First-principles data

Crystal, Symmetry, Case, Functional, Remark, Result, lab value
CdNbNi2, #123, in the CdNbPt2 lattice, PBEsol, -, lowest optical phonon frequency at Γ (imaginary shown as negative) 62.16 cm-1, -
YGaSe3, P3m1, -, rev-vdW-DF2, doubtful: the gap is so narrow that the bands may be inverted, directional harmonic mean hole mass ⟨1/mh*⟩⁻¹ 0.443 m_e, -
MgZn2In2Se6, P1, +1% biaxial strain in the (100) plane, PBEsol, -, total energy per atom referenced to zero strain 1.067 meV/atom; average in-plane stress (tensile positive) 0.658 GPa, -
AgCuAl2Te4, #121, -, PET-OMat-S+D3(BJ) (machine-learned potential), -, V/N 28.4 A^3/atom, -
HgYOSe, C2, on the lattice of HgBiOSe, r²SCAN0, -, computed electronic band gap 3.19 eV, -
cinnabar-type HgSe, -, -, rev-vdW-DF2, -, V/N 26.8 A^3/atom, HgSe (F-43m): volume 28.07 Å³/atom (diffraction)
MnFe2Ga3, #65, -, HSE06, -, DOS near EF (about ±0.4 eV) 0.266 states/eV per atom; maximum local spin moment 3.857 μB, -
Ga2PSb, #12, -, optB86b-vdW, -, DOS near EF (about ±0.2 eV) 0.433 states/eV per atom; ⟨vF⟩ 9.109 10⁵ m/s, -
Y2AlSi2, #71, -, HISS, -, DOS near EF (about ±0.2 eV) 0.340 states/eV per atom, -
Rb2KTeH, #123, uniaxial strain ∥ [100]: +1%, SG4, -, V/N 33.2 A^3/atom, -
Ag2CdVTe4, I-42m, -1.5% uniaxial strain along [001], r2SCAN, -, lowest optical phonon frequency at Γ (imaginary shown as negative) 32.11 cm-1, -
MgCd2S2Se, #44, under 1 GPa, r2SCAN, without LO-TO splitting, top zone-centre optical mode 342 cm-1, -
InGaBP3, #8, -, HSE06, -, computed lowest direct bandgap 1.454 eV; directional harmonic mean hole mass ⟨1/mh*⟩⁻¹ 0.249 m_e, -
AlInGaAsP2, C2221, -, SOGGA, -, V/N 22.4 A^3/atom, -
CoNi2Ga, #123, uniaxial strain ∥ [001]: -3%, r2SCAN, -, length of lattice vector a 3.655 Å; length of lattice vector c 3.374 Å; volumetric mass density 9.065 g/cm³; avg. NN distance rNN 2.487 Å; shortest Ni–neighbor distance in the first coordination shell 2.487 Å; maximum first-shell bond length around nickel 2.584 Å, -
HfRuFe4, F-43m, -, HSE06, -, total magnetic moment per atom 2.01 Bohr magnetons per atom, -